DFT results

TiPdGe [F-43m]; PET-OMat-S+D3(BJ) (machine-learned potential); lowest optical phonon at the zone centre (negative if imaginary): 214.6 cm⁻¹; mean lattice thermal conductivity at 300 K: 27.70 W/(m K); mean lattice thermal conductivity at 300 K with a single isotope of each element: 29.65 W/(m K)
AlB2-type VB2 [P6/mmm]; DFT (PBEsol); elastic constant C33: 513.7 GPa; elastic constant C44: 241.7 GPa; highest zone-centre vibration of the computed cell: 941.3 cm⁻¹; Poisson's ratio (Hill average): 0.167; longitudinal speed of sound in a polycrystal: 11.06 km/s; transverse speed of sound in a polycrystal: 6.994 km/s
SiSn [P$\bar{6}$m2]; GFN1-xTB (tight binding); volume: 27.3 Å³/atom
galena (PbS) [Fm-3m], +3% biaxial strain in the (001) plane; r2SCAN meta-GGA; volume: 28.1 Å³/atom; vs measured: unstrained PbS (Fm-3m): volume 26.06 Å³/atom (250 K, diffraction)
hcp Zn, +2.4% biaxial strain in (0001), no Poisson relaxation; r2SCAN meta-GGA (remark: doubtful: the average over energy may be far from the value at the Fermi level itself, and can even change the other way); density of states within about 0.2 eV of the Fermi level: 0.213 states/eV per atom
rocksalt NaCl [Fm$\bar{3}$m], uniaxial strain ε = +0.8% along [110]; GLLB-SC; computed smallest direct gap: 9.487 eV; vs measured: unstrained NaCl (NaCl structure, Fm-3m): band gap 8.5 eV (approximate value)
half-Heusler HfNiSn [F-43m], at 12 GPa; r2SCAN meta-GGA; computed smallest direct gap: 1.343 eV
Al2AsSb [P-4m2]; r2SCAN meta-GGA; lowest optical phonon at the zone centre (negative if imaginary): 85.28 cm⁻¹